formula & symmetry & experiment & functional & volume [Å³ per atom] \\
\hline
Cu2PtPdSc4 & #166 & - & r2SCAN & 17 \\
Sn2GeS4 & P21/m & - & r2SCAN+rVV10 & 25 \\
ReLa4Br5 & #12 & - & r2SCAN+rVV10 & 34 \\
GaPd4Sr2Sb3 & #115 & - & r2SCAN & 22 \\
SrSeO4 & I41/amd & SrSeO4 (P21/c): volume 14.52 Å³/atom (diffraction) & r2SCAN & 16 \\
SnInAgZr & #47 & - & r2SCAN & 21 \\
Fe8Sr12O27 & #2 & - & r2SCAN+U & 13 \\
C10H8I2N2Pd & #15 & volume 13.17 Å³/atom (293 K, diffraction) & r2SCAN+rVV10 & 13 \\
NbPt6Ga & P4/mmm & - & r2SCAN & 15 \\
AuMoZr6 & #139 & - & r2SCAN & 21 \\
TaK3I2Cl6 & #12 & - & r2SCAN+rVV10 & 34 \\
Al3PdRh2Zr3 & #189 & - & r2SCAN & 17 \\
Ti2RhCu & P4/mmm & - & r2SCAN & 15 \\
YLaTe3 & #62 & - & r2SCAN+rVV10 & 32 \\
AlMoHf2 & #123 & - & r2SCAN & 19 \\
Pu3ScNa4S8 & #166 & - & r2SCAN & 23 \\
GaIr2Sc & #123 & - & r2SCAN & 15 \\
C10H12N2O11S2U & #2 & - & r2SCAN+rVV10 & 10 \\
Fe4MnCuO8 & #216 & - & r2SCAN+U & 11 \\
Pt3Te8 & #148 & - & r2SCAN+rVV10 & 25 \\
MoZr & #129 & - & r2SCAN & 19 \\
CsYHgSe3 & Cmcm & volume 30.65 Å³/atom (153 K, diffraction) & r2SCAN+rVV10 & 31 \\
Sn4InAg3Ca2 & #115 & - & r2SCAN & 25 \\
IrTiGe & #46 & - & r2SCAN & 15 \\